Formula  Space group  Case  Functional  Remark  Result  observed
SrHg3  P63/mmc  -  PBE  -  magnetic moment 0.00 μB per atom  -
Gd2PtAl6Si4  R-3m  -  r2SCAN  -  volume 19.6 Å³ per atom  volume = 19.64 Å³/atom (293 K, diffraction)
CsCoCl3  P63/mmc  -  r2SCAN+U+rVV10 fit to orders  -  Curie-Weiss temperature by the fit to orders -32 K  Curie-Weiss temperature = -100 K
ScMnBi2  P-3m1  -  r2SCAN  -  self-consistent anisotropy field in r2SCAN 8.6 T; self-consistent magnetic hardness κ in r2SCAN 3.05; self-consistent bound on the energy product in r2SCAN 42 kJ/m³  -
YScB4  P6/mmm  -  r2SCAN  -  formation energy -0.75 eV per atom  -
C4N4Se  P21/m  -  r2SCAN+D4  -  volume 18.2 Å³ per atom  -
LiZrAsS  R3m  -  HSE06  -  calculated least direct gap 1.55 eV; density 4.38 g/cm³; energy above competing phases 105 meV/atom  -
PO2  R3m  -  PBE  -  magnetic moment 0.00 μB per atom  -
ScPdAl  P63/mmc  -  r2SCAN  -  magnetic moment 0.00 μB per atom  -
ScAsO3  R3c  -  r2SCAN+D4  -  magnetic moment 0.00 μB per atom  -
Sc3RhO6  R-3  gap: HSE06, wavelength: 589, thickness: 500  PBE with spin-orbit coupling, by independent particles and with the shift to HSE06's gap  -  electronic permittivity by independent particles with spin-orbit coupling 4.77  -
RbCrH4  R3m  -  HSE06  -  band gap by HSE06 4.24 eV  -
perovskite YTiO3  Pnma  -  r2SCAN  -  largest atomic moment 0.65 μB; magnetisation 0.20 T; lead of parallel spins over the best other order 5 meV per magnetic atom  ordered moment = 0.77 μB (powder, for Ti, low temperature, neutron diffraction), saturation moment per atom = 0.16 μB (orthorhombic GdFeO3-type perovskite, single crystal, magnetometry)
GeClF3  R3m  -  r2SCAN  -  calculated least direct gap 5.38 eV  -
LiCuF4  P21/c  -  r2SCAN  -  largest atomic moment 1.16 μB; magnetisation 0.00 T; lead of parallel spins over the best other order -102.6 meV per magnetic atom  -
NaBaAlH6  F-43m  -  G0W0 with the Bethe-Salpeter equation (from r2SCAN)  estimated for the indirect exciton, with the direct one at 5.19 eV  calculated optical gap by G0W0 and the Bethe-Salpeter equation 4.67 eV  -
Ti3Co5Al3  P3m1  -  PBE  -  formation energy -0.58 eV per atom  -
YReOs  P3m1  -  r2SCAN  -  volume 18.2 Å³ per atom  -
YbAs2O4Cl  Pnc2  -  r2SCAN  the magnetic order is undecided  largest atomic moment 0.91 μB; magnetisation 0.10 T; size of the spin polarisation at Fermi level 73 %; lead of parallel spins over the best other order 0.0 meV per magnetic atom  -
ZrTaOsIr  Cmcm  -  PBE  -  density 15.50 g/cm³; energy above competing phases -32 meV/atom; cohesive energy 8.13 eV/atom; states at Fermi level 0.30 per eV per atom  -
ordered Mg0.5Zn0.5S  I-42d  -  HSE06  -  calculated least direct gap 3.95 eV  -
Ni2Ga3  P-3m1  -  r2SCAN  -  density 7.98 g/cm³; energy above competing phases -42 meV/atom; cohesive energy 3.99 eV/atom; states at Fermi level 0.26 per eV per atom  -
Cr2AlC MAX phase  P63/mmc  -  r2SCAN  -  volume 11.3 Å³ per atom  -
LiOH  P4mm  -  HSE06  -  calculated least direct gap 5.65 eV  -
RbCoAlAs2  P42/mmc  -  r2SCAN linear response  -  magnon bandwidth by linear response 102 meV; Curie-Weiss temperature by linear response -415 K; magnon speed by linear response 44.4 km/s  -
NaCaAu2  Cmcm  -  PBE  -  volume 23.9 Å³ per atom  -
FePO4  P63  -  r2SCAN+U  -  volume 17.6 Å³ per atom  FePO4 (P3121): volume = 13.94 Å³/atom (diffraction)
Na2HgO2  Fddd  -  HSE06  -  calculated band gap 3.58 eV  -
EuNb2VN4  P-3m1  -  r2SCAN  -  density 8.22 g/cm³; energy above competing phases 119 meV/atom; cohesive energy 6.12 eV/atom; states at Fermi level 0.48 per eV per atom  -
Mn2PoTe  P-6m2  -  r2SCAN+rVV10  -  magnetic moment 0.00 μB per atom  -
Na5Mn5P4N  C2/m  -  r2SCAN  -  density 3.25 g/cm³; energy above competing phases 36 meV/atom; cohesive energy 3.28 eV/atom  -
Sr6Ac2O9  P-31m  -  r2SCAN  -  magnetic moment 0.00 μB per atom  -